| compound | symmetry | system | theory | remark | result | measured |
|---|---|---|---|---|---|---|
| Ga2AsSb | Pmc21 | (010) surface, 21.9 Å film | PET-OMat-S (machine-learned potential) | - | E_surf 0.39 J m-2 | - |
| W2TaMoSe8 | - | nanosheet | PBE | - | E_mix (reference: WMoSe4 and WTaSe4 sheets of the same type) 7.121 meV/atom | - |
| ordered GaSe0.5S0.5 | R3m | nanosheet, 3L | HSE06@PBE | - | theoretical band gap 2.13 eV | - |
| BN | - | carbon substitutional on nitrogen (C_N) in a sheet, with 11.1% carbon | PBEsol | - | total spin moment ms of the cell 1 Bohr magnetons; largest atomic spin magnetic moment 0.455 Bohr magnetons | - |
| Sc3GaN4 | Pm | O substituting for N (next to 5 Sc), 1 in 16 | PBE | - | substitution energy E_sub -2.34 eV | - |
| Co5Ni (001) | P2/m | slab thickness = 18.0 Å | PBEsol | - | E_surf 2.58 J m-2 | - |
| ordered Hf0.5Ti0.5Ge | Amm2 | - | MACE-MPA-0 (machine-learned potential) | doubtful; without LO-TO splitting | highest-frequency Γ mode without LO–TO splitting 261 cm-1 | - |
| L10 TiGa | P4/mmm | (110) surface, 21.6 Å film | revPBE | - | theoretical band gap 0.00 eV | - |
| CdSe (110) | Fm-3m | slab thickness = 9.9 Å | PBEsol | - | average nearest-neighbor distance ⟨dNN⟩ 2.726 Å; slab thickness between the outermost nuclei 7.978 Å; minimum distance between any two atoms 2.683 Å | - |
| ordered AlTe0.5Se0.5 | R3m | neutral selenium monovacancy (V_Se), supercell of 28 atoms | HSE06@PBE | - | theoretical largest Eg near the Fermi energy 1.139 eV; theoretical HOMO-LUMO energy gap ΔEHL 1.139 eV | - |
| Co2NiSi6 | P-3m1 | Zn substituting for Si (next to 4 Co), 1 in 24 | optB88-vdW | - | N(E) within ~0.4 eV of EF 0.294 states/eV per atom | - |
| Al3GaN4 | P3m1 | Si substituting for Ga (site 1 of 2), 25% Si | AM05 | doubtful | total spin moment ms of the cell 0.128 Bohr magnetons; largest atomic spin magnetic moment 0.014 Bohr magnetons | - |
| RhGe | Pnma | - | PBE | - | cell length a 5.715 Å; b lattice parameter 3.354 Å; unit-cell parameter c 6.487 Å; calculated density 9.377 g/cm³; average nearest-neighbor distance ⟨dNN⟩ 2.494 Å; minimum distance between any two atoms 2.494 Å | a = 5.704, b = 3.215, c = 6.504 Å (orthorhombic MnP-type, Pnma setting, single crystal X-ray diffraction, on the paper's own axes), density = 9.7 g/cm³ (calculated from X-ray cell) |
| ThCd2 (11-20) | P6/mmm | slab thickness = 7.5 Å | PBEsol | - | E_surf 1.14 J m-2 | - |
| In5GaAs5P | Pm | - | WC | doubtful: it includes the strain energy of another functional's geometry | E_f -0.21 eV/atom | - |
| Cu2Al3 | R-3m | - | MACE-MPA-0 (machine-learned potential) | - | volume per atom 14.3 Å³ per atom | - |
| InNa3O2 | Pmmm | - | r2SCAN | - | cell length a 3.355 Å; b lattice parameter 4.411 Å; unit-cell parameter c 6.867 Å | - |
| MgZn2O3 | C2/m | neutral zinc monovacancy (V_Zn) (site 2 of 2), supercell of 24 atoms | HSE06 | - | theoretical largest Eg near the Fermi energy 3.016 eV; theoretical HOMO-LUMO energy gap ΔEHL 0.000 eV; total spin moment ms of the cell 2 Bohr magnetons; largest atomic spin magnetic moment 0.240 Bohr magnetons | MgZn2O3 (alloy, P63mc): band gap = 3.99 eV (film, optical transmission) |
| WRuO4 (100) | Cmmm | slab thickness = 10.1 Å | PBE | - | work function Φ 5.54 eV | - |
| MnSiSb2 | P3m1 | - | MACE-MPA-0 (machine-learned potential) | doubtful: it relaxed to a cell whose proportions differ from the given one's by over 8% | volume per atom 29.0 Å³ per atom | - |
| NbWS2Se2 | P-6m2 | neutral Nb vacancy, 24-atom cell | PBE+D3(BJ) | doubtful | N(E) within ~0.4 eV of EF 0.233 states/eV per atom | - |
| CuTlSe2 | I-42d | (110) surface, 8.3 Å film | PBE+D3(BJ) | - | electron affinity 4.69 eV | - |
| Ga2CS | R3m | neutral Ga vacancy (4-fold site), 28-atom cell, from the pure elements | PET-OMat-S (machine-learned potential) | - | defect formation enthalpy ΔHf 3.02 eV | - |
| Ta2CS2 | - | nanosheet | WC | - | N(E) within ~0.4 eV of EF 0.263 states/eV per atom | - |